{"formula": "cubic FeCoRuGe (iron cobalt ruthenium germanide)", "sg": "F-43m", "xc": "r²SCAN", "spontaneous magnetization [T]": 1.16, "spin polarization ratio at the Fermi level [%]": 100, "experimental value": "saturation moment per atom = 1.25 μB (5 K, isothermal magnetisation)"}
{"formula": "Sc3N2S", "sg": "P-3m1", "xc": "r²SCAN", "L* value": 48, "a*": 14, "b* value": -4, "C*": 15}